Computed values

We ran r2SCAN meta-GGA on InPd2Ta (P4/mmm) and found that its D(E) averaged from about 0.2 eV below to about 0.2 eV above EF is 0.687 states/eV per atom and its average Fermi velocity is 3.697 10⁵ m/s.
We ran HSE06 hybrid DFT on NaBrF2 (R-3m) and found that its volume per atom is 18.5 Å^3/atom.
When Li2Ba2SbBi (P-6m2) (+4.5% shear deformation between [0001] and [11-20]) is calculated with DFT-LDA, the hole effective mass mh* harmonically averaged over directions is 0.171 m0.
We ran DFT (PBEsol) on NiMo3W2 (Pmmm) and found that its D(E) averaged from about 0.2 eV below to about 0.2 eV above EF is 1.044 states/eV per atom.
We ran r2SCAN meta-GGA on Al5Co4Ta (P4/mmm) and found that its cell length a is 2.828 Å, its length of lattice vector c is 15.37 Å, its density ρ is 7.454 g/cm³ and its mean nearest-neighbor separation is 2.484 Å.
When L10 RhV (+2% [100] uniaxial strain, lateral dimensions fixed) is calculated with HSE06 hybrid DFT, the D(E) averaged from about 0.2 eV below to about 0.2 eV above EF is 0.804 states/eV per atom, the average Fermi velocity is 5.762 10⁵ m/s, the E_strained − E_unstrained is 7.370 meV per atom and the uniaxial tensile stress (negative in compression) is 8.280 GPa.
When Zn3Pt12Cr (P4/mmm) is calculated with HSE06 hybrid DFT, the D(E) averaged from about 0.4 eV below to about 0.4 eV above EF is 0.574 states/eV per atom, the spin polarization near the Fermi level is 3.62 % and the maximum site-projected spin moment is 3.036 μ_B.
When RaP2O6 (P-31m) is calculated with SCAN (remark: doubtful), the hole effective mass mh* harmonically averaged over directions is 2.615 m0.
We ran vdW-DF-C09 on SnSc2MgO (P4/mmm) (remark: doubtful: it includes the strain energy of another functional's geometry) and found that its formation energy is -1.27 eV per atom.
When MoFeCa2O6 (P4/mmm) is calculated with HSE06 hybrid DFT (remark: doubtful), the maximum site-projected spin moment is 4.176 μ_B. When MoFeCa2O6 (P21/c) is measured, the ordered moment is 4 μB (for Fe, neutron diffraction).
We ran HSE06 hybrid DFT on Hf4Y3LaO14 (R-3m) (ε_biax = -1.5% in the (0001) plane, all other strains zero) (remark: doubtful: two programs disagree under PBEsol) and found that its E_strained − E_unstrained is 9.013 meV per atom.
When HgS (P6_3/mmc) is calculated with DFT (PBEsol), the reflectance at 589 nm is 27.14 %, the RI at 589 nm is 2.826, the extinction coefficient κ (λ = 589 nm) is 0.936, the RI at 193 nm is 1.853 and the extinction coefficient κ (λ = 193 nm) is 1.590. Experiment gives HgS (red, hexagonal, P3121) a refractive index of 2.85 (at 589 nm, lower of two listed values).
We ran HSE06 hybrid DFT on InS (Pnnm) and found that its volume per atom is 25.5 Å^3/atom. Experimentally, it has a volume of 23.29 Å³/atom (diffraction).
When Mo3Se4Te2 (P3m1) (under 1 GPa) is calculated with GW (G0W0@r²SCAN), the theoretical smallest valence-to-conduction band gap at the same k-point is 1.211 eV.
We ran HSE06+D3 on Al3TeSe2 (C2/m) and found that its volume per atom is 27.9 Å^3/atom.
We ran HSE06 hybrid DFT on Ni2CuPb (Fm-3m) and found that its K0 is 142 GPa.
When B2 TiCu (Pm-3m) is calculated with MACE-MPA-0 (machine-learned potential), the volume per atom is 14.6 Å^3/atom. In the lab, TiCu (P4/mmm) shows a volume of 14.08 Å³/atom (diffraction).
We ran PBEsol+D3(BJ) on GaCd2AgS4 (Pmn2_1) (-1.2% uniaxial strain parallel to [001]) and found that its average electron effective mass is 0.13 m0.
We ran DFT (PBEsol) on SnFe2Zr (Fm-3m) and found that its K0 is 190 GPa.
We ran r2SCAN meta-GGA on Al3Ag4 (I4mm) and found that its formation energy is 0.01 eV per atom.
When Mo2TiWTe8 (Imm2) (-2.4% uniaxial strain parallel to [010]) is calculated with r²SCAN+rVV10, the maximum first-shell bond length around molybdenum is 2.736 Å and the strain averaged over the two transverse directions is 0.283 %.
We ran rVV10 on Al3Cr4Nb (P4/mmm) and found that its volume per atom is 14.4 Å^3/atom.
We ran r2SCAN meta-GGA on PtNb2Hf3 (Cmmm) and found that its D(E) averaged from about 0.2 eV below to about 0.2 eV above EF is 1.045 states/eV per atom.
When PbAlSb (P-3m1) is calculated with BLYP, the D(E) averaged from about 0.2 eV below to about 0.2 eV above EF is 0.224 states/eV per atom.